Computed values

compound  space group  system  expt.  functional  remark  result
MoW2Nb(010) slab  #35  thickness t = 6.7 Å  -  CHGNet 0.3.0 (machine-learned potential)  -  surface energy 2.1 J/m2
WMoSe4  Pmmn  sheet, 2 layers  -  PBE+D3(BJ)  -  IP 5.0 eV
BN  F-43m  Si substituting for N, 1 in 27  -  r²SCAN+D4  doubtful: it includes the strain energy of another functional's geometry  substitution energy 12.3 eV
chalcopyrite CuInSe2  I-42d  -  formation enthalpy = -200 kJ/mol  LDA  doubtful: it includes the strain energy of another functional's geometry  formation energy -0.4 eV atom⁻¹
fluorite-type CoSi2  Fm-3m  (110) surface, 3.8 Å film  -  PBE  -  surface energy 1.6 J/m2
ordered Hf0.5Ti0.5Cl4  #3  vanadium-on-Ti substitution, 1/4 substitution  -  r²SCAN+rVV10  -  net μ_spin per cell 1 μB; highest spin moment of any atom 0.917 μB
ordered Mg0.25Zn0.75O(010) slab  #38  thickness t = 3.8 Å  -  LDA  doubtful: the cell's symmetry or starting geometry may have kept it from a lower structure  surface energy 3.2 J/m2
CdSiN2(11-20) slab  #160  thickness t = 6.3 Å  -  PET-MAD-S 1.6+D3(BJ) (machine-learned potential)  -  surface energy 0.8 J/m2
rutile NiF2  P42/mnm  under -0.8% of biaxial strain in the (001) plane  unstrained NiF2 (P42/mnm): band gap = 9.0 eV; unstrained NiF2 (tetragonal, P42/mnm): ordered moment = 2 μB (for Ni, 23 K)  PBE0  -  theoretical largest energy gap near the Fermi level 6.800 eV; theoretical energy separation between the highest filled and lowest empty states 6.800 eV; highest spin moment of any atom 1.749 μB
Sb2SSeTe  #160  2D slab, 2-layer  -  PBE+D3(BJ)  -  average distance from each atom to its closest neighbor 2.823 Å; distance between the outermost atomic planes 16.51 Å; mean interlayer d-spacing 9.476 Å
AuCsO  #139  -  a = 10.16, c = 6.17 Å (diffraction); AuCsO (tetragonal, KAgO type, I-4): density = 7.21 g/cm³ (X-ray)  PBEsol  -  length of lattice vector a 10.09 Å; c lattice constant 6.148 Å; density ρ 7.343 g/cc; average distance from each atom to its closest neighbor 2.340 Å; Au–neighbour distance averaged over the 2 closest atoms 2.019 Å
NbTa2C3  #164  -  -  PBE  -  frequency of the lowest Γ-point optical mode (negative values denote imaginary frequencies) 103.1 cm^-1
Al2NiCo(010) slab  #26  thickness t = 14.8 Å  -  PBEsol  -  surface energy 2.2 J/m2
ordered MgBr0.5Cl1.5  #12  2D slab, 1-layer  -  PBEsol+D3  -  electron affinity 2.3 eV
AgCl  P63mc  (10-10) surface, 3.6 Å film  bulk AgCl (Fm-3m): smallest direct gap = 5.1 eV (roughly, at an unstated temperature, from the absorption edge)  HSE06@PBE  -  theoretical smallest valence-to-conduction band gap at the same k-point 3.301 eV
Pb6S5Se(100) slab  #12  thickness t = 18.9 Å  -  PBEsol  -  average distance from each atom to its closest neighbor 2.844 Å; separation of the film's two opposite outermost atomic planes 16.66 Å; smallest interatomic separation 2.758 Å
MgO (magnesium monoxide)  #225  (001) slab, thickness t = 4.3 Å  MgO (rocksalt, Fm-3m): electron affinity = 0.85 eV (300 K)  vdW-DF  -  electron affinity 1.7 eV
Rb2SnBrCl5  I4mm  -  -  PBEsol  -  formation energy -1.5 eV atom⁻¹
ordered Cd0.5Zn0.5S0.5Se0.5(11-20) slab  #156  thickness t = 6.0 Å  -  LDA  doubtful: it includes the strain energy of another functional's geometry  surface energy 0.5 J/m2
CdZnSe2  Pmc21  neutral Cd interstitial, 32-atom cell  -  mBJ  -  theoretical energy separation between the highest filled and lowest empty states 0.872 eV
ZrGeSb(101) slab  #129  thickness t = 13.8 Å  -  optB86b-vdW  doubtful: it includes the strain energy of another functional's geometry  surface energy 1.4 J/m2
Ti2HgSn  Pmmm  (110) surface, 4.8 Å film  -  PBEsol  -  density of states within about 0.2 eV of the Fermi energy 1.270 states/eV per atom
Ge2SiN4  #122  In-on-Ge substitution, 1/8 substitution  -  r²SCAN  -  substitution energy 2.2 eV
wurtzite gallium mononitride(10-10) slab  -  thickness t = 11.0 Å  -  MACE-MPA-0 (machine-learned potential)  -  surface energy 1.5 J/m2
Ni2Pd3VSi2Ge  #6  -  -  SevenNet-l3i5 (machine-learned potential)  -  volume per atom 14 Å³ per atom
ordered W0.75Mo0.25Te2  #6  -  -  PBE+D3(BJ)  -  length of lattice vector a 6.276 Å; cell parameter along the b axis 3.480 Å; c lattice constant 13.40 Å
TiNb2Ta2C5  #8  neutral Nb vacancy (site 2 of 2), 30-atom supercell, referenced to the pure elements  -  PBE  -  formation energy E_f 4.7 eV
rutile molybdenum(IV) oxide(001) slab  -  thickness t = 4.7 Å  -  PBEsol  doubtful: the cells may differ in a second way, such as a distortion that only some of them made, so their differences needn't come from the stated change  net magnetization 0.0 Bohr magnetons per atom
Al2Ti3Y3C2  #99  -  -  PBE  -  length of lattice vector a 4.535 Å; c lattice constant 9.126 Å
TiHgN2  #156  -  -  AM05  -  electron effective mass 0.43 m_e
Li2S  I4/mmm  neutral S interstitial, under -1% of biaxial strain in the (001) plane, 48-atom cell, S-rich  -  PBEsol  -  formation energy E_f 1.7 eV
PdPTe(010) slab  #8  thickness t = 3.6 Å  -  PBEsol  -  work function 4.7 eV